Compound & Symmetry & System & Theory & Remark & Highest Γ-point phonon frequency [1/cm] & experiment \\
\hline
Ni3S2 & R32 & - & PBEsol & without LO-TO splitting & 368 & highest zone-centre phonon 351 cm⁻¹ (Raman) \\
α-Ti & P6$_3$/mmc & - & GFN1-xTB (tight binding) & without LO-TO splitting & 305 & - \\
AgCuRuTi & I-4m2 & - & PET-MAD-S 1.6 (machine-learned potential) & without LO-TO splitting & 236 & - \\
AlCuNi & P3m1 & - & MACE-MPA-0 (machine-learned potential) & without LO-TO splitting & 310 & - \\
TlBiS2 & R-3m & - & PET-OMAD-S (machine-learned potential) & without LO-TO splitting & 233 & - \\
MoB & P-6m2 & - & PBEsol & without LO-TO splitting & 607 & - \\
NbSi$_4$W & Cmmm & - & PET-OMat-S (machine-learned potential) & without LO-TO splitting & 384 & - \\
GaN$_2$Sc & P3m1 & - & PBEsol & without LO-TO splitting & 618 & - \\
wurtzite BP & - & at 3 GPa & vdW-DF-cx & without LO-TO splitting & 825 & BP (zinc blende, F-43m) at ambient pressure: highest zone-centre phonon 794 cm⁻¹ (300 K, Raman scattering) \\
D022 NbAl3 & I4/mmm & +2% uniaxial strain along [110] & PET-MAD-S 1.6 (machine-learned potential) & without LO-TO splitting & 351 & - \\
WTaCSi & P3m1 & - & PBEsol & without LO-TO splitting & 650 & - \\
Ni3Si & Pm-3m & +0.8% uniaxial strain along [111] & GFN1-xTB (tight binding) & without LO-TO splitting & 160 & - \\